Simulation summary

Crystal & Space group & System & experiment & Method & Remark & Result \\
\hline
AsBrTe & P3m1 & - & - & HSE06+D3(BJ) & - & elastic constant C13 18.01 GPa; elastic constant C33 45.12 GPa; elastic constant C44 19.50 GPa; Poisson's ratio (Hill average) 0.233 \\
LaNi4Si (lanthanum nickel silicide) & Cmmm & - & - & r²SCAN & - & electron-phonon coupling constant λ 0.352; electrons' mean free path at 300 K 5.104 nm \\
intermetallic Mn7Al2 & P-3m1 & - & - & PBEsol+DMFT & - & largest lasting moment of a d shell in the paramagnet 2.067 μB; largest instantaneous moment of a d shell 2.663 μB \\
intermetallic TaPd4 & I4/m & - & - & r²SCAN & - & density 13.26 g/cm³; mean distance to the nearest neighbour 2.748 Å; lattice constant a 6.289 Å; lattice constant c 3.842 Å; mean distance from the Ta site to its 12 nearest neighbours 2.773 Å \\
potassium hexafluorotantalate(V) & R-3m & - & - & PBEsol & - & elastic constant C13 7.51 GPa; elastic constant C33 19.13 GPa; elastic constant C44 5.95 GPa; Poisson's ratio (Hill average) 0.367; longitudinal speed of sound in a polycrystal 2.220 km/s; transverse speed of sound in a polycrystal 1.018 km/s \\
intermetallic RuRh2Pt & P4/mmm & - & - & PBEsol & - & bulk modulus 306 GPa \\
ordered Hg0.5Zn0.5Te & P-4m2 & - & - & HSE06 & - & volume 32.1 Å³/atom \\
VMoN & Imma & - & - & HSE06 & - & formation energy -0.64 eV/atom \\
Rb2PdC2 (rubidium palladium carbide) & P-3m1 & - & optical gap 2.77 eV (at the absorption edge's inflection point, at an unstated temperature, by diffuse reflectance, on a powder) & GW (G₀W₀@HSE06) & - & calculated band gap 2.80 eV \\
intermetallic Ti2Cr & Cmcm & ε_[010] = +2.4%, uniaxial & - & HISS & - & density of states within about 0.2 eV of the Fermi level 0.826 states/eV per atom; energy relative to the unstrained cell 5.987 meV/atom; uniaxial stress, positive in tension 5.191 GPa \\
CuF2Li4N & Immm & - & - & PBEsol & without LO-TO splitting & highest zone-center phonon 944 cm-1 \\
yttrium selenide fluoride & P6_3mc & - & - & DSH & - & calculated band gap 4.25 eV \\
MgZnY4O8 (magnesium zinc yttrium oxide) & F-43m & - & - & r2SCAN+D3(BJ) & - & electron effective mass 0.45 m_e \\
intermetallic ScPdAu4 & C2/m & - & - & r²SCAN & - & density of states within about 0.2 eV of the Fermi level 0.424 states/eV per atom; Drude plasma energy (mean over directions) 4.487 eV; resistivity times mean free path, ρλ (mean over directions) 14.96 10⁻¹⁶ Ω m² \\
Al6WO12 (aluminum tungsten oxide) & R-3 & pressurized to 2 GPa & - & r²SCAN & - & calculated band gap 3.57 eV \\
Tl2Ga2AlN5 (thallium gallium aluminum nitride) & R3m & - & - & PBEsol & - & formation energy -0.05 eV/atom \\